Computed values

MnWB₄ [Immm] by DFT (r2SCAN) (remark: doubtful) -> cell volume per atom 9 Å³ per atom
In₃GaN₄ [P-43m] by PET-MAD-S 1.6+D3(BJ) (machine-learned potential) -> cell volume per atom 14 Å³ per atom
Ag₂HgSiS₄ [I-42m] by PET-OMat-S (machine-learned potential) -> cell volume per atom 23 Å³ per atom
AlB₂N₃ [Cm], ε_biax = +1% in the (001) plane by DFT (LDA) -> total energy per atom referenced to zero strain 2.897 meV atom⁻¹, average in-plane stress (tensile positive) 5.381 GPa
PdAlSn [F-43m] by DFT (LDA) -> cell volume per atom 19 Å³ per atom
Hg3Zn2S5 [R3m] by DFT-PBEsol -> cell volume per atom 23 Å³ per atom
AgCuCdSnSeS₃ [P1], ε_biax = +3% in the (010) plane by PET-MAD-S 1.6 (machine-learned potential) -> frequency of the lowest Γ-point optical mode (negative values denote imaginary frequencies) 41.86 1/cm
2H-silicon carbide, ε_biax = +1.6% in the (11-20) plane by WC -> total energy per atom referenced to zero strain 8.983 meV atom⁻¹, average in-plane stress (tensile positive) 8.303 GPa
MgHf₂C [R-3m] by PET-OMAD-S (machine-learned potential) -> Hill-averaged shear modulus G_H 58.61 GPa, Hill Young's modulus E_H 144.7 GPa, elastic stiffness coefficient c11 229.1 GPa, elastic stiffness coefficient c12 53.26 GPa, elastic stiffness coefficient c13 32.71 GPa, elastic stiffness coefficient c33 145.5 GPa
Be₄Te₃Se [Amm2], ε_biax = +3% in the (010) plane by DFT (r2SCAN) -> cell volume per atom 23 Å³ per atom
PSeBr [R3m] by r2SCAN+D3(BJ) -> ΔH_f -0.2 eV/atom
CrB4 [Immm], +1.6% biaxial strain in the (001) plane, other dimensions held by DFT (r2SCAN) (remark: without LO-TO splitting) -> highest Γ-point phonon frequency 938 1/cm
Rb₅AuI₄ [I4/mmm], ε_biax = +0.5% in the (001) plane by HISS -> calculated E_g^dir 3.550 eV
LaTiBiO6 [P312] by DFT-PBEsol -> ΔH_f -2.4 eV/atom
Zn₃InO₄ [I-42m] by DFT (LDA) -> cell volume per atom 13 Å³ per atom
B₂PSb [R3m], ε_biax = +4.5% in the (0001) plane by PET-OMat-S (machine-learned potential) -> lattice thermal conductivity at 300 K, averaged over x, y and z 58.26 W/mK, κ_lat ⊥ c at 300 K 53.67 W/mK, κ_ph ∥ c at 300 K 67.44 W/mK, isotropic average of the lattice thermal conductivity tensor at 300 K in the absence of isotopic disorder 61.72 W/mK
MoW₃ [Immm], ε_biax = -1% in the (010) plane by DFT-PBEsol -> frequency of the lowest Γ-point optical mode (negative values denote imaginary frequencies) 137.7 1/cm
CdHfN₂ [R-3m], ε_biax = +1.6% in the (0001) plane by HSE12 -> calculated E_g^dir 3.711 eV, total energy per atom referenced to zero strain 9.266 meV atom⁻¹, average in-plane stress (tensile positive) 7.421 GPa
aluminium phosphide [P4₂/mnm], ε_biax = +1.5% in the (100) plane by r2SCAN+D3(BJ)-ATM (remark: without LO-TO splitting) -> highest Γ-point phonon frequency 461 1/cm
indium(III) arsenate [Cmcm] by WC (remark: without LO-TO splitting) -> highest Γ-point phonon frequency 817 1/cm
La3FeGe [P4mm] by DFT-PBEsol -> average DOS within approximately ±0.2 eV of the Fermi level 0.512 states/eV per atom
Nb₃C₂ [P4/mbm] by DFT-PBEsol -> frequency of the lowest Γ-point optical mode (negative values denote imaginary frequencies) 128.0 1/cm
SrEuCu2As2 [P-3m1] by PET-OMat-S (machine-learned potential) -> frequency of the lowest Γ-point optical mode (negative values denote imaginary frequencies) 80.32 1/cm
LuSF [P4/nmm] by DFT-PBEsol -> cell volume per atom 15 Å³ per atom; vs expt.: LuSF (R-3m): volume 18.72 Å³/atom (diffraction)
LaOBr [P4/nmm] by optB88-vdW -> frequency of the lowest Γ-point optical mode (negative values denote imaginary frequencies) 95.69 1/cm
Ga₃AlAs₂Sb₂ [Pmm2] by r2SCAN+rVV10 -> reciprocal of the direction-averaged inverse hole effective mass 0.112 m0
CsBiS2 [R-3m] by hybrid DFT (HSE06) -> calculated E_g^dir 2.385 eV; vs expt.: CsBiS2 (β, CsSbS2 type, P21/c): band gap 1.43 eV
Ca₈AgAu₃ [P422] by PET-MAD-S 1.6 (machine-learned potential) -> cell volume per atom 30 Å³ per atom
Si₃C [P3m1] by hybrid DFT (HSE06) -> average DOS within approximately ±0.2 eV of the Fermi level 0.138 states/eV per atom
KCoO₂ [P4/nmm], ε_biax = -1% in the (001) plane by hybrid DFT (HSE06) (remark: not the ground state) -> out-of-plane strain ε_⊥ for the (001) orientation 0.918 %
SrCa₃S₄ [P4/mmm], +1.5% [110] uniaxial strain, lateral dimensions fixed by vdW-DF2 -> frequency of the lowest Γ-point optical mode (negative values denote imaginary frequencies) 71.61 1/cm
HfRuAl2 [F-43m] by PET-MAD-S 1.6 (machine-learned potential) -> bulk modulus B_0 159 GPa